{"formula": "ordered W0.5Mo0.5Te2", "case": "free-standing 2D crystal, isotropic in-plane strain of +4%", "xc": "PW91", "conduction band minimum below the vacuum level [eV]": 4.6}
{"formula": "tetragonal TaMoC2", "sg": "P4/mmm, #123", "case": "with the lattice vectors of TaNbC2", "xc": "DFT (PBEsol)", "compression modulus [GPa]": 298}
{"formula": "In3Al2As5", "sg": "R3m", "case": "+2% biaxial strain in the (0001) plane", "xc": "PET-OMAD-S+D3(BJ) (machine-learned potential)", "E_strained − E_unstrained [meV atom⁻¹]": 7.941, "average in-plane stress (tensile positive) [GPa]": 2.414}
{"formula": "FeSi-type RuGe", "case": "under an applied pressure of 4 GPa", "measured": "RuGe (B20 cubic, P213) at ambient pressure: band gap 0.15 eV (ceramic, electrical resistivity)", "xc": "HSE06@PBE", "remark": "doubtful: the step to a band edge, which was taken from another method's bands, may not hold here", "calculated lowest direct band-gap energy E_dir [eV]": 0.355}
{"formula": "Hf2TiSnS8", "case": "sheet, +1.5% uniaxial strain in its plane, at right angles to a shortest lattice vector", "xc": "DFT (PBE)", "conduction band minimum below the vacuum level [eV]": 5.7}
{"formula": "ZrWSe4", "sg": "P2/m", "xc": "revPBE", "D(E) averaged from about 0.2 eV below to about 0.2 eV above EF [states/eV per atom]": 0.536}
{"formula": "MgGeO2", "sg": "Pnma", "xc": "HSE06@PBE", "calculated lowest direct band-gap energy E_dir [eV]": 1.982}
{"formula": "monoclinic Y2GeSiO7", "sg": "Cm, #8", "case": "with the lattice vectors of In2GeSiO7", "xc": "PBE0@PBE", "calculated VBM–CBM gap [eV]": 7.5}
{"formula": "rhombohedral MnPtF6", "sg": "R-3, #148", "xc": "HSEsol", "remark": "not the ground state", "net magnetic moment μ [μB per atom]": 0.6}
{"formula": "orthorhombic TaMo3Se8", "sg": "Imm2, #44", "xc": "PBE+D3(BJ)", "volume [Å³ per atom]": 20}
{"formula": "rhombohedral PbZnSTe", "sg": "R3m, #160", "xc": "DFT (PBEsol)", "calculated lowest direct band-gap energy E_dir [eV]": 1.112}
{"formula": "tetragonal ordered Hf0.5Zr0.5O2", "sg": "I41/a, #88", "xc": "DFT (PBE)", "calculated VBM–CBM gap [eV]": 4.3}